{"formula": "Ga3AlN4", "sg": "Pm", "experiment": "Al0.25Ga0.75N (alloy, amorphous): optical gap = 4.1 eV (film, from transmission cutoff near 300 nm, UV-visible transmission)", "xc": "GW (G0W0 from PBE)", "calculated E_gap [eV]": 3.67}
{"formula": "Li2MgC2O6", "sg": "R-3", "xc": "HSE06@PBE", "calculated E_gap [eV]": 6.61}
{"formula": "bismuth oxytelluride", "sg": "I4/mmm", "case": "neutral Te-on-Bi antisite defect, 25 atoms per supercell", "xc": "r2SCAN meta-GGA", "average outward relaxation of the first-neighbor shell around the defect [Å]": -0.133, "maximum host-atom displacement Δr_max [Å]": 0.169}
{"formula": "Al3InSbAs3", "sg": "R3m", "xc": "DFT (PBE)", "CBM effective mass [m₀]": 0.08}
{"formula": "YSc2N3", "sg": "Cmcm", "xc": "DFT (PBE)", "calculated E_LUMO − E_HOMO [eV]": 0.081}
{"formula": "MoGe", "sg": "P6/mmm", "case": "(10-10) surface, 6.2 Å film", "xc": "DFT-LDA", "DOS within ~0.2 eV of E_F [states/eV per atom]": 0.795}
{"formula": "(100) Si2CN4 surface", "sg": "Aea2", "case": "film 5.5 angstroms in thickness", "xc": "PET-OMat-S (machine-learned potential)", "surface energy per unit area [J/m^2]": 1.23}
{"formula": "(11-20) KTiSe2 surface", "sg": "R3m", "case": "film 7.5 angstroms in thickness", "xc": "HSE06 hybrid DFT", "net magnetic moment μ [μ_B/atom]": 0.25}
{"formula": "(110) thortveitite-type YPS surface", "case": "film 5.4 angstroms in thickness", "xc": "DFT (PBEsol)", "E_vac − E_VBM [eV]": 6.17}
{"formula": "SnSiO4", "sg": "C2221", "xc": "DFT (PBEsol)", "V/N [Å³ per atom]": 16.3}
{"formula": "BiSbSTe2", "sg": "R3m", "xc": "PET-OMat-S+D3(BJ) (machine-learned potential)", "remark": "without LO-TO splitting", "highest optical phonon frequency at Γ [cm^-1]": 209}
{"formula": "Lu8Te", "sg": "P-62m", "experiment": "a = 9, c = 3.687 Å (diffraction)", "xc": "r2SCAN meta-GGA", "a [Å]": 8.949, "c lattice constant [Å]": 3.692}
{"formula": "In3NAsSb", "sg": "P3m1", "case": "Se substitutional on As, 1/4 substitution", "xc": "DFT (PBE)", "substitution energy [eV]": -0.50}
{"formula": "L12 Ni3Pd", "sg": "Pm-3m", "xc": "DFT (PBE)", "remark": "doubtful: it includes the strain energy of another functional's geometry", "mixing enthalpy (reference states: Ni and Pd, both in space group Fm-3m) [meV per atom]": 32.44}
{"formula": "CeNi2As2", "sg": "I4/mmm", "xc": "DFT (PBEsol)", "maximum local spin moment [μ_B]": 0.193}
{"formula": "(010) zirconium disulphide surface", "sg": "P21/c", "case": "film 9.5 angstroms in thickness", "xc": "MACE-MPA-0 (machine-learned potential)", "surface energy per unit area [J/m^2]": 0.82}
{"formula": "NaAlSi", "sg": "P4/nmm", "case": "Ga substitutional on Al, +0.75% biaxial strain in the (001) plane, 1/8 doping", "xc": "PET-OMat-S (machine-learned potential)", "substitution energy [eV]": 0.27}
{"formula": "LuSc3Ga2Al2O12", "sg": "R3", "xc": "DFT (PBEsol)", "CBM effective mass [m₀]": 0.49}
{"formula": "(110) c-boron monophosphide surface", "case": "film 6.4 angstroms in thickness", "xc": "DFT-LDA", "E_vac − E_VBM [eV]": 5.87}
{"formula": "zinc-blende CdTe", "sg": "F-43m", "case": "(110) surface, 4.7 Å film", "xc": "DFT (PBE)", "surface energy per unit area [J/m^2]": 0.17}
{"formula": "CrMnP2S6", "sg": "C2", "xc": "DFT-LDA", "DOS within ~0.2 eV of E_F [states/eV per atom]": 0.265, "spin polarization near the Fermi level [%]": -37.10, "maximum local spin moment [μ_B]": 4.270}
{"formula": "InGa2NAs2", "sg": "P3m1", "case": "neutral In-on-Ga antisite (next to 4 As), 24-atom cell, from the pure elements", "xc": "DFT (PBEsol)", "formation energy [eV]": 0.71}
{"formula": "(010) Fe3CoPtNi surface", "sg": "Amm2", "case": "film 7.4 angstroms in thickness", "xc": "DFT (PBEsol)", "DOS within ~0.2 eV of E_F [states/eV per atom]": 1.107, "spin polarization near the Fermi level [%]": -68.08, "maximum local spin moment [μ_B]": 3.012}
{"formula": "ordered In0.4Ga0.6N", "sg": "R3m", "experiment": "In0.4Ga0.6N (alloy, P63mc): band gap = 2.05 eV (film, optical transmission)", "xc": "r²SCAN+rVV10", "calculated largest E_g near the Fermi energy [eV]": 0.507, "calculated E_LUMO − E_HOMO [eV]": 0.507}
{"formula": "AgPdAl2", "sg": "Fm-3m", "case": "neutral Al vacancy, 32-atom cell", "xc": "r2SCAN meta-GGA", "DOS within ~0.4 eV of E_F [states/eV per atom]": 0.235}
{"formula": "(110) tetragonal silicon(IV) sulfide surface", "case": "film 5.7 angstroms in thickness", "xc": "PBE+D3(BJ)", "E_vac − E_VBM [eV]": 6.62}
{"formula": "Zn3HgS2Te2", "sg": "P3m1", "case": "Cl substituting for S (next to 4 Zn), 25% Cl", "xc": "DFT (PBEsol)", "a [Å]": 4.225, "c lattice constant [Å]": 13.46, "average bond length at the dopant site (4 nearest neighbors) [Å]": 2.524, "relative change in volume per atom [%]": 3.739}
{"formula": "(110) BeFeNi2 surface", "sg": "P4/mmm", "case": "film 7.2 angstroms in thickness", "xc": "DFT (PBEsol)", "DOS within ~0.2 eV of E_F [states/eV per atom]": 0.777, "spin polarization near the Fermi level [%]": -44.96, "maximum local spin moment [μ_B]": 2.932}
{"formula": "ordered Mg0.5Cd0.5Te", "sg": "I-42d", "xc": "MACE-MPA-0 (machine-learned potential)", "V/N [Å³ per atom]": 35.7}
{"formula": "ordered K0.5Rb0.5Au", "sg": "Fm-3m", "case": "neutral Au vacancy defect, 32 atoms per supercell", "xc": "PBE+D3", "calculated largest E_g near the Fermi energy [eV]": 0.372, "calculated E_LUMO − E_HOMO [eV]": 0.000}
{"formula": "TlAlBr4", "sg": "C2/m", "xc": "vdW-DF-cx", "remark": "doubtful: it includes the strain energy of another functional's geometry", "enthalpy of formation [eV atom⁻¹]": -1.26}
{"formula": "(11-20) ordered Ga0.5Al0.5P surface", "sg": "R3m", "case": "film 7.7 angstroms in thickness", "xc": "DFT (PBE)", "E_vac − E_VBM [eV]": 5.59}